First-principles data

alpha-W by GFN1-xTB (tight binding) => longitudinal sound velocity vl (polycrystalline) 5.152 km s⁻¹, transverse wave speed cT in a polycrystalline solid 2.820 km s⁻¹, elastic Debye temperature θD 363.5 K [lab value: longitudinal speed of sound 5320 m/s, or 5.32 km/s (293 K), transverse speed of sound 2890 m/s (298 K, annealed), Debye temperature 400 K (calorimetric, low-temperature limit)]
hexagonal MoRu (P-6m2, no. 187), +2.4% biaxial strain in the (0001) plane by PBE => V/N 15.2 Å³ per atom
monoclinic ZnBi2SnO6 (Cm, no. 8) by PBEsol => CBM effective mass 0.53 m₀
trigonal In2B2N3P (P3m1, no. 156) by PBE+D3(BJ) => enthalpy of formation 0.29 eV atom⁻¹
monoclinic Ag2H2OS (Pm, no. 6) by PBEsol => V/N 13.8 Å³ per atom
L12 Zr3Al by r2SCAN => D(E) averaged from about 0.2 eV below to about 0.2 eV above EF 0.683 states/eV per atom
ZrWN2 (R-3m) by r2SCAN => D(E) averaged from about 0.2 eV below to about 0.2 eV above EF 0.444 states/eV per atom, average Fermi velocity 6.208 10⁵ m/s
cubic NiPtAgAl (F-43m, no. 216) by AM05 => D(E) averaged from about 0.2 eV below to about 0.2 eV above EF 0.505 states/eV per atom, average Fermi velocity 5.904 10⁵ m/s
CuRhAl (P3m1) by PBEsol => D(E) averaged from about 0.2 eV below to about 0.2 eV above EF 0.459 states/eV per atom, average Fermi velocity 5.474 10⁵ m/s
Mn3Co (P4/mmm), +3% biaxial strain in the (001) plane, other dimensions held by PBE (remark: doubtful) => average nearest-neighbour interatomic distance 2.527 Å, minimum distance from Mn to its nearest neighbors 2.527 Å, longest center-to-vertex distance in the Mn coordination polyhedron 2.527 Å
trigonal MgSnN2 (P3m1, no. 156), on the lattice of MgGeN2 by PBEsol => average nearest-neighbour interatomic distance 1.954 Å, d_avg (Sn site to first-shell neighbours) 1.937 Å
rhombohedral VO (R-3m, no. 166), -0.5% uniaxial strain along [0001] by PBE => max. atomic spin moment ms 1.878 μ_B, E_strained − E_unstrained 0.201 meV atom⁻¹, σ_uniaxial (tensile > 0) -1.005 GPa
orthorhombic MnPtNi2 (Pmmm, no. 47), -1% uniaxial strain along [001] by PBE => net magnetic moment μ 1.24 Bohr magnetons per atom
monoclinic RuFeSe4 (P2/m, no. 10) by PBEsol+U (remark: without LO-TO splitting) => highest phonon wavenumber at q = 0 (without LO–TO splitting) 310 cm-1
B2 NbRu by r2SCAN => V/N 15.8 Å³ per atom [lab value: volume 16.14 Å³/atom (diffraction)]
monoclinic CaCrSnO5 (C2/c, no. 15) by PBE+U => net magnetic moment μ 0.25 Bohr magnetons per atom